Simulation summary

| formula | symmetry | system | lab value | method | remark | result |
|---|---|---|---|---|---|---|
| LiHF2 | R-3m | - | - | HSE06 | - | theoretical smallest direct band-gap energy Eg,dir 10.72 eV |
| Nd1 Zn2 | Imma | - | saturation moment per atom = 0.607 μB (KHg2 type) | r²SCAN | 4f moments left out | magnetization M 0.00 μB/atom |
| Li1 Si1 Zn1 | P-6m2 | - | - | r²SCAN | - | magnetization M 0.00 μB/atom |
| Ti3NH4 | R-3m | - | - | r²SCAN | - | ρel-ph (T = 300 K, lowest-resistivity direction) 15.66 μΩ cm; ratio of the largest to the smallest principal resistivity 1.19; Ziman resistivity ρe-ph at T = 77 K (r²SCAN) 1.30 μΩ cm; phonon-limited (1/ρ)(dρ/dT) at room temperature from r2SCAN 0.449 % per K; Drude mean free time of electrons at room temperature from the r2SCAN functional 13.5 fs; plasma energy ħω_p (r2SCAN) 4.55 eV |
| H6 Li1 Na2 Pd1 | Fm-3m | - | - | r²SCAN | - | volume 9.7 Å^3/atom |
| Li2ClF3 | C2/m | - | - | r2SCAN+rVV10 | - | volume 10.8 Å^3/atom |
| Br3 Ge1 Li1 | R-3 | - | - | PBE | - | crystallographic density Dx 3.75 g/cm^3; formation energy ΔEcp relative to the most competing phases 37 meV/atom; cohesive energy 2.84 eV per atom |
| MgSO4 | I41/amd | - | MgSO4 (Cmcm): formation enthalpy = -1284.9 kJ/mol (298 K) | r²SCAN | - | E_f -2.05 eV per atom |
| K2Na2B3N3 | P321 | - | - | r²SCAN | - | magnetization M 0.00 μB/atom |
| As3 H1 Rb2 Zn4 | P-3m1 | - | - | HSE06 | - | theoretical E_gap 0.74 eV |
| Heusler Ni2TiAl | - | - | - | PBEsol | - | intrinsic resistivity at 300 K 42.1 μΩ cm |
| TaNb2 | I4/mmm | - | - | r²SCAN | - | magnetization M 0.00 μB/atom |
| Al2 Sr1 | Imma | - | - | r²SCAN | - | theoretical E_gap 0.00 eV |
| cubic BaSnO3 | Pm-3m | start: r²SCAN | smallest direct gap = 3.5 eV (single crystal, onset of direct absorption, approximate, ellipsometry) | G0W0@r2SCAN | - | lowest direct QP gap from one-shot GW starting from r2SCAN 3.57 eV; Eg,dir − Eg (G0W0 on r2SCAN) 0.46 eV |
| Na2 O13 Ti6 | C2/m | - | formation enthalpy = -6320 kJ/mol (powder, 298.15 K, hydrofluoric acid solution calorimetry) | r²SCAN | - | E_f -3.16 eV per atom |
| Ir1 Sn1 Zr1 | P-62m | - | volume = 18.88 Å³/atom (diffraction) | r2SCAN+rVV10 | - | volume 19.1 Å^3/atom |
| OsSi2Te2 | P21/c | - | - | a learned potential, which relaxed it where DFT didn't | - | volume V from ML-potential-only geometry optimization 20.68 Å^3/atom; MLIP formation energy of the MLIP-relaxed structure 0.079 eV per atom; energy above hull after MLIP-only relaxation 325 meV/atom |
| rock salt ScBi | - | - | - | isotropic Eliashberg theory in PBEsol | - | isotropic Migdal–Eliashberg critical temperature 0.0 K |
| Li2PdH3 | Pmma | - | - | r²SCAN | - | crystallographic density Dx 4.21 g/cm^3; formation energy ΔEcp relative to the most competing phases 17 meV/atom; cohesive energy 2.78 eV per atom; density of states at the Fermi level 0.10 per eV per atom |
| MgSn2WO6 | R3m | - | - | HSE06 | - | E_f -1.82 eV per atom |
| Ge1 O8 Zr3 | I-42m | - | volume = 10.91 Å³/atom (diffraction) | r²SCAN | - | volume 11.0 Å^3/atom |
| Al1 Be3 Pd4 | P4/mmm | - | - | phonons alone in r2SCAN, at 300 K | - | r2SCAN electron mean free path at room temperature 15.9 nm |
| Au1 Cs3 Hg1 | R3c | wavelength: 633, thickness: 200 | - | r2SCAN, for the best-conducting or the mean polarisation | - | lowest plasmon excitation energy (polarization-averaged or polarized along the best-conducting direction) 2.11 eV |
| GdRhSnH2 | P63/mmc | - | - | r²SCAN | - | highest Γ-point phonon frequency without LO–TO splitting 1671 1/cm; lowest optical phonon frequency 70 1/cm; vibrational frequency of hydrogen moving in phase with its own copies 982 1/cm |
| Ba9 Cu2 Ni1 Si15 | P-62m | - | - | r²SCAN | - | crystallographic density Dx 4.53 g/cm^3; formation energy ΔEcp relative to the most competing phases 3 meV/atom; cohesive energy 4.23 eV per atom; density of states at the Fermi level 0.42 per eV per atom |
| H1 In2 Na4 | Cmmm | - | - | r²SCAN | - | E_f -0.19 eV per atom |
| As1 Pd5 Sn1 | P4/mmm | - | - | r²SCAN | - | volume 16.2 Å^3/atom |
| C4 Cd1 Mg1 N4 S4 | Pc | - | - | r²SCAN | - | optical dielectric constant calculated with r2SCAN 2.69 |
| H8 Rh3 | Pm-3m | - | - | r2SCAN with the coupling to phonons | - | r2SCAN Sommerfeld coefficient 13.04 mJ/(mol K²) |
| Sb1 Te2 | P-3m1 | - | - | PBEsol | - | magnetization M 0.00 μB/atom |
| Hf1 Sc2 Se4 | P2/c | wavelength: 633, thickness: 200 | - | r2SCAN+rVV10 | - | a* -8; colour coordinate b* -8; chroma C* 11; solar absorptance of a flat surface 60 %; visible light transmission (VLT) at 200 nm film thickness 3 %; hyperbolic bandwidth 0.00 eV |
| Cl1 F4 Rb1 | P4/m | - | - | r²SCAN | - | E_f -1.51 eV per atom |